Simulation summary

## rhombohedral ordered Cd0.25Mg0.75Se0.5Te0.5 (R3m, #160)
r²SCAN results
average volume per atom: 30.4 A^3/atom

## hexagonal Co7Ag (P-6m2, #187), +2.4% uniaxial strain along [11-20]
GGA-PBEsol results
average volume per atom: 11.2 A^3/atom

## monoclinic C6FI2N3O6 (C2, #5)
r2SCAN+D4 results
average volume per atom: 16.2 A^3/atom

## rhombohedral ordered SnCdSe0.5Te1.5 (R-3m, #166)
GGA-PBEsol results
average volume per atom: 27.7 A^3/atom

## NbMoCr3C2 (Cm)
r²SCAN results
average volume per atom: 10.7 A^3/atom

## Cs2TeCl4Br2 (I4/mmm)
SCAN results
average volume per atom: 33.6 A^3/atom

## Mo3Rh2Ni (P-6m2)
PET-OMat-S (machine-learned potential) results
average volume per atom: 14.4 A^3/atom

## cubic LaP (Pm-3m, #221)
r²SCAN results
average volume per atom: 24.3 A^3/atom
experiment: LaP (Fm-3m): volume 27.34 Å³/atom (diffraction)

## cubic Co7Cu (Fm-3m, #225)
EAM (force field) results
average volume per atom: 11.2 A^3/atom

## trigonal CaCu2Se2 (P-3m1, #164)
GGA-PBEsol results
average volume per atom: 19.0 A^3/atom

## Fe13CoIr2 (P4/mmm)
r²SCAN results
average volume per atom: 12.1 A^3/atom

## cubic Cs3YF6 (Fm-3m, #225)
r²SCAN results
average volume per atom: 24.5 A^3/atom
experiment: Cs3YF6 (I4/mmm): volume 23.21 Å³/atom (diffraction)

## tetragonal W2Ir4CuNi (P4/nmm, #129), +1.5% biaxial strain in the (001) plane
PET-OMAD-S (machine-learned potential) results
average volume per atom: 13.9 A^3/atom

## hexagonal YNi2Pb (P63/mmc, #194)
r²SCAN results
average volume per atom: 18.2 A^3/atom

## tetragonal Rh8CuNi (P4/mmm, #123), at 4 GPa
GGA-PBEsol results
average volume per atom: 12.8 A^3/atom

## orthorhombic CrFe (Pmma, #51)
GGA-PBEsol results
average volume per atom: 10.6 A^3/atom